- monostrontium ruthenate (SrRuO3) in I4/mcm, biaxially strained by -3% in the (001) plane: PBEsol net magnetic moment μ 0.3 Bohr magnetons per atom; vs measured: unstrained SrRuO3 (orthorhombic perovskite, Pnma): saturation moment per atom = 0.28 μB
- As2In4PSb in Pmm2: PBEsol (remark: without LO-TO splitting) top zone-centre optical mode 286 cm^-1
- niobium tantalum oxide (Nb3TaO8) in Cmmm: LDA formation enthalpy -3.0 eV/atom
- PbIn in I-4m2: MACE-MPA-0 (machine-learned potential) formation enthalpy 0.1 eV/atom; vs measured: PbIn (alloy, Fm-3m): formation enthalpy = 0.01344 eV/atom (315 K, liquid tin solution calorimetry)
- HgMg3S2Se2 in Pmm2: PBEsol B_0 53 GPa
- Ga3PAs2 in P3m1, +0.5% biaxial strain in the (0001) plane: PBE (remark: without LO-TO splitting) top zone-centre optical mode 341 cm^-1
- Cd3SSeTe in P3m1: PBE (remark: doubtful) G_Hill 12.91 GPa, Young's modulus (Voigt–Reuss–Hill average) 35.17 GPa, C11 62.96 GPa, C12 35.85 GPa, C13 29.16 GPa, C33 70.11 GPa
- scandium gallium aluminum oxide (ScGa2AlO6) in Cm: MACE-MPA-0 (machine-learned potential) formation enthalpy -2.6 eV/atom
- ilmenite-type manganese metastannate, ε_[1-100] = +1.5%, uniaxial: PBEsol (remark: doubtful: the gap is so narrow that the bands may be crossed or inverted) computed direct gap E_g,dir 0.094 eV
- chromium dichloride (CrCl2) in Pnn2: revTPSS net magnetic moment μ 0.0 Bohr magnetons per atom
- CHfMoN in P3m1, biaxially strained by -1.5% in the (0001) plane: PBEsol a-axis lattice constant 2.951 angstrom, lattice constant c 5.557 angstrom, ρ 11.90 g/cc, mean nearest-neighbour (NN) spacing 2.167 angstrom, shortest Mo–neighbor distance in the first coordination shell 2.129 angstrom, maximum distance from Mo to its first-shell neighbors 2.162 angstrom
- SSeZn2 in R3m: PBEsol (remark: without LO-TO splitting) top zone-centre optical mode 301 cm^-1
- carbon dioxide (CO2) in P3_121, P = 4 GPa: MACE-MPA-0 (machine-learned potential) relative enthalpy ΔH vs. the P41212 polymorph 84.57 meV per atom
- yttrium indium aluminum nitride (YInAl2N4) in P2/m: HSE03 computed direct gap E_g,dir 2.472 eV
- tantalum vanadium oxide (TaVO5) in P2/m, biaxially strained by +3% in the (001) plane: PBEsol energy difference ΔE with respect to the unstrained lattice 4.100 meV per atom, direction-averaged in-plane stress σ_ip (positive for tension) 1.554 GPa
- PdNi in R-3m, +1% biaxial strain in the (0001) plane: MEAM (force field) energy difference ΔE with respect to the unstrained lattice 2.626 meV per atom, direction-averaged in-plane stress σ_ip (positive for tension) 3.091 GPa